Computed values

- HfN7Ti6 [No. 139], +2% biaxial (001) strain at constant perpendicular cell length: r2SCAN electronic density of states near the Fermi level (within about 0.4 eV) 0.433 states/eV per atom, E_strain 16.32 meV/atom, average in-plane stress (σxx + σyy)/2 (tensile > 0) 12.86 GPa
- CrN4Nb2W [No. 42]: optB88-vdW electronic density of states near the Fermi level (within about 0.4 eV) 0.327 states/eV per atom, spin polarization around the Fermi energy 28.88 %, maximum spin magnetic moment on a single atom 1.381 μ_B
- Ba2Ca2HgO8Pd3 [No. 123], in the unit cell of HgBa2Ca2Cu3O8: PBEsol (remark: doubtful) electronic density of states near the Fermi level (within about 0.4 eV) 0.239 states/eV per atom
- In9KNi2 [No. 191]: PBE electronic density of states near the Fermi level (within about 0.4 eV) 0.340 states/eV per atom
- Cr2Hf4N7V [No. 12]: r2SCAN electronic density of states near the Fermi level (within about 0.4 eV) 0.276 states/eV per atom, spin polarization around the Fermi energy 19.54 %, maximum spin magnetic moment on a single atom 2.524 μ_B
- shandite Co3S2Sn2, FM state: PBE electronic density of states near the Fermi level (within about 0.4 eV) 0.508 states/eV per atom, spin polarization around the Fermi energy 23.25 %, maximum spin magnetic moment on a single atom 0.341 μ_B [measured: Co3S2Sn2 (rhombohedral shandite-type kagome, R-3m): ordered moment 0.269 μB (for Co, 2 K, neutron powder diffraction)]
- Br2O5Ru2Sr3 [No. 139], (001)-plane biaxial strain: +1.5%: PBE electronic density of states near the Fermi level (within about 0.4 eV) 0.632 states/eV per atom
- N6NbTa3V2 [No. 150], (0001)-plane biaxial strain: +0.8%: PBEsol (remark: doubtful) electronic density of states near the Fermi level (within about 0.4 eV) 0.217 states/eV per atom
- Te8WZr3 [No. 44], in the unit cell of WMo3Te8: rev-vdW-DF2 electronic density of states near the Fermi level (within about 0.4 eV) 0.851 states/eV per atom
- Ga3N2P [No. 156], (0001)-plane biaxial strain: -1%: r2SCAN electronic density of states near the Fermi level (within about 0.4 eV) 0.046 states/eV per atom
- Al2Nb3Rh6Ti [No. 164]: PBEsol electronic density of states near the Fermi level (within about 0.4 eV) 0.799 states/eV per atom
- Ta7Fe6 [R-3m]: PBEsol electronic density of states near the Fermi level (within about 0.4 eV) 1.067 states/eV per atom, spin polarization around the Fermi energy -12.27 %, maximum spin magnetic moment on a single atom 1.211 μ_B
- CN5Zr6 [No. 10], [100] axis strained by +3.6%, remaining dimensions unchanged: PBEsol electronic density of states near the Fermi level (within about 0.4 eV) 0.309 states/eV per atom, E_strain 21.12 meV/atom, σ_uniaxial (tensile > 0) 15.42 GPa
- Co3GeNi5Si3 [No. 6], applied [001]–[100] shear of +3.38%: LDA electronic density of states near the Fermi level (within about 0.4 eV) 0.602 states/eV per atom, E_strain 2.619 meV/atom, tangential stress 2.420 GPa
- COZr2 [No. 123]: PBEsol electronic density of states near the Fermi level (within about 0.4 eV) 0.365 states/eV per atom
- C4N2Ta3Ti3 [No. 99]: r2SCAN electronic density of states near the Fermi level (within about 0.4 eV) 0.344 states/eV per atom
- CInMn3 [No. 221], FM state: PW91 electronic density of states near the Fermi level (within about 0.4 eV) 0.913 states/eV per atom, spin polarization around the Fermi energy -36.36 %, maximum spin magnetic moment on a single atom 1.957 μ_B
- Cu9InSn2 [No. 3]: PBEsol electronic density of states near the Fermi level (within about 0.4 eV) 0.290 states/eV per atom
- Ge6Mn3Nb3Y [No. 183]: optB86b-vdW electronic density of states near the Fermi level (within about 0.4 eV) 0.506 states/eV per atom, spin polarization around the Fermi energy 10.67 %, maximum spin magnetic moment on a single atom 2.044 μ_B
- CuInO [No. 15], under an applied pressure of 8 GPa: r2SCAN electronic density of states near the Fermi level (within about 0.4 eV) 0.171 states/eV per atom
- C2NbSi [No. 156], P3m1-ordered, unlike-pair fraction 12%: PBEsol electronic density of states near the Fermi level (within about 0.4 eV) 0.246 states/eV per atom, ΔE vs. P63mc order -142.1 meV/atom
- Co2NiSi2V [No. 31]: PBEsol electronic density of states near the Fermi level (within about 0.4 eV) 0.991 states/eV per atom
- Ag10BaLa [No. 47]: AM05 electronic density of states near the Fermi level (within about 0.4 eV) 0.471 states/eV per atom
- CeNi5 [No. 191], at 12 GPa, starting from the P6/mmm structure: PBEsol electronic density of states near the Fermi level (within about 0.4 eV) 1.171 states/eV per atom, spin polarization around the Fermi energy -13.93 %